Computed values

Calculations on Sb4B2O9 (P21212) with HSE06 (remark: without LO-TO splitting) yield a highest-frequency Γ mode without LO–TO splitting of 1459 1/cm.

With r2SCAN+rVV10, we obtain for the (112) surface of SeO2 (P41212) (remark: perhaps lowered by a distortion) a surface energy γ of 0.31 J/m2.

With r2SCAN, from the Fermi surface, we obtain for SnTe4 (R-3m) an average plasma frequency (r2SCAN) of 2.88 eV.

With HSE06, we obtain for Cu5AgAl6Si11P20Se4 (P1) a theoretical band-gap energy of 2.02 eV.

Calculations on the (20-21) surface of Zr3GeN2 (P63/mmc) with r2SCAN yield a surface energy γ of 1.67 J/m2.

Calculations on rock-salt calcium polonide with HSE06 yield a theoretical band-gap energy of 2.07 eV.

Calculations on Ta3CuAl2C (Fd-3m) with r2SCAN yield a heat of formation of -0.53 eV atom⁻¹.

Calculations on RuVO4 (P-421m) with r2SCANh yield a theoretical band-gap energy of 0.75 eV.

With r2SCAN, we obtain for Y5Bi2O6F9 (Aem2) an average volume per atom of 13.6 Å^3/atom.

With hybrid HSE06, at 300 K with vibrations, we obtain for LiMgPdSn-type TiVCrAl a HSE06 equilibrium volume at 300 K with phonon contributions of 15.42 Å^3/atom.

Calculations on Pt2TiO6 (Pbcn) (temperature: 300, grain: 50) with Boltzmann equation in PET-MAD, on a structure that the potential relaxed and DFT didn't yield a proportion of lattice thermal conductivity due to interband phonon tunnelling at 300 K (Boltzmann transport, machine-learned interatomic potential) of 1.34 %, a fraction of the scattering of heat-carrying phonons arising from four-phonon (4ph) processes at 300 K in a Boltzmann transport calculation with a machine learning interatomic potential (MLIP) of 2.8 %, a Λ50 at 300 K (phonon BTE, MLIP) of 137.1 nm, a phonon thermal conductivity along a at 300 K from the BTE with MLIP force constants of 28.04 W m-1 K-1, a BTE-calculated LTC along the b axis at 300 K using a machine-learning force field (MLFF) of 22.31 W m-1 K-1 and a lattice thermal conductivity along [001] at 300 K obtained by solving the BTE with MLIP force constants of 31.86 W m-1 K-1.

Calculations on Sr4Dy4AgCu2AuTe6Se6 (Pm) with r2SCAN+rVV10 yield a lattice thermal conductivity along the a axis at 300 K from the Boltzmann transport equation with r2SCAN of 0.56 W m-1 K-1, a lattice thermal conductivity along the b axis at 300 K (BTE, r2SCAN) of 0.98 W m-1 K-1, a c-axis lattice thermal conductivity at 300 K from the Boltzmann transport equation with r2SCAN of 0.39 W m-1 K-1, a phonon mean free path at 50% cumulative lattice thermal conductivity at 300 K (BTE, r2SCAN) of 4.8 nm, an average LTC at 300 K excluding isotope scattering, from r2SCAN Boltzmann transport calculations of 0.65 W m-1 K-1 and a proportion of heat-carrying phonon scattering due to four-phonon interactions in an r2SCAN BTE calculation at 300 K of 14.0 %.

Calculations on BaSnS (P4/nmm) with r2SCAN+rVV10 yield a lowest principal plasma energy of 1.78 eV, a median-to-maximum ratio of the plasma frequencies along the three principal axes of 1, a solar absorptance of a flat surface of 45 %, a daylight transmittance at a film thickness of 10 nm of 57 %, a Q_LSP (−ε′/ε″) at 633 nm of 0.69 and a reflectance at 633 nm of 57 %.

Calculations on Mg19BeSe19S (R3m) (gap: G0W0, wavelength: 589, thickness: 500) with r2SCAN yield a theoretical Kane energy EP of the lowest direct interband transition of 0.03 eV.

With r2SCAN, we obtain for TaNiPt2 (I4/mmm) a heat of formation of -0.69 eV atom⁻¹.

Calculations on Gd4Al4O11 (Pm) with HSE06 yield a theoretical minimum vertical gap between the valence and conduction bands of 2.51 eV and a theoretical Eg (with SOC) of 2.23 eV.

Calculations on Al2Ge3O9 (P2/m) with HSE06 yield a heat of formation of -2.17 eV atom⁻¹.

In experiments on HfO2 (monoclinic, P21/c), the smallest direct gap is 5.61 eV (powder, 300 K, diffuse reflectance). In experiments on HfO2 (phase not stated), the density is 10.2 g/cm³. With r2SCAN0, we obtain for rutile hafnium dioxide a theoretical minimum vertical gap between the valence and conduction bands of 6.85 eV, a mass per unit volume of 9.37 g/cm^3 and an E_hull (compound itself excluded from the hull) of 42 meV/atom.

Calculations on a (4 0 -5)-oriented surface of discandium trisulfide (C2/m) with r2SCAN yield a surface energy γ of 0.53 J/m2.

With HSE06, we obtain for KBC5 (Pmm2) an average volume per atom of 12.7 Å^3/atom.

Measurements on Fe0.75Rh0.25 (alloy) find a saturation moment per atom of 2.39 μB (0 K). With r2SCAN, we obtain for Fe3Rh (Fm-3m) a total magnetic moment per atom of 2.40 Bohr magnetons per atom.

With r2SCAN+U, we obtain for ferric fluoride (P6322) a theoretical minimum vertical gap between the valence and conduction bands of 4.02 eV.

With r2SCAN, we obtain for a (0 1 0)-oriented surface of germanium diarsenide (Pmc21) a surface energy γ of 0.04 J/m2.

In the lab, MoO3 (orthorhombic, Pnma) shows a cohesive energy of 2136 kJ/mol (atomization energy at 0 K). In the lab, MoO3 (rhombic, Pnma) shows a density of 4.7 g/cm³. Calculations on molybdic oxide (Ama2) with r2SCAN yield a mass per unit volume of 3.77 g/cm^3, an E_hull (compound itself excluded from the hull) of 67 meV/atom and an E_coh of 5.54 eV atom⁻¹.

Calculations on B4O3N2 (C2/c) with r2SCAN+rVV10 yield a total magnetic moment per atom of 0.00 Bohr magnetons per atom.

Calculations on NiMn5N5 (C2/m) with r2SCAN yield a shear modulus G of 114 GPa and a tensile modulus of 280 GPa.

Calculations on RuIr2ZnGa2Ge2 (Pnn2) with r2SCAN yield a shear modulus G of 85 GPa and a tensile modulus of 221 GPa.

With r2SCAN, we obtain for Li2Mg7H8Te4 (I-4) a heat of formation of -0.52 eV atom⁻¹.

Calculations on the (10-12) surface of Ca3FeN3 (P63/m) with r2SCAN yield a WF of 2.29 eV.

Calculations on MgCo(CO3)2 (R-3) with r2SCAN+U yield a mass per unit volume of 3.62 g/cm^3 and an E_hull (compound itself excluded from the hull) of 0 meV/atom.

Calculations on delafossite CuCoO2 (R-3m) (temperature: 300) with r2SCAN yield a LTC in the direction of easiest heat flow at 300 K from the phonon Boltzmann equation at the r2SCAN level of 110.87 W m-1 K-1, an average LTC at 300 K excluding isotope scattering, from r2SCAN Boltzmann transport calculations of 113.07 W m-1 K-1, a proportion of heat-carrying phonon scattering due to four-phonon interactions in an r2SCAN BTE calculation at 300 K of 11.4 %, a phonon mean free path at 50% cumulative lattice thermal conductivity at 300 K (BTE, r2SCAN) of 132.6 nm, a lattice thermal conductivity along the a axis at 300 K from the Boltzmann transport equation with r2SCAN of 110.25 W m-1 K-1 and a lattice thermal conductivity along the b axis at 300 K (BTE, r2SCAN) of 110.25 W m-1 K-1.

Calculations on a (1 1 0)-oriented surface of gadolinium disilicate (Fd-3m) with r2SCAN yield a surface energy γ of 0.83 J/m2.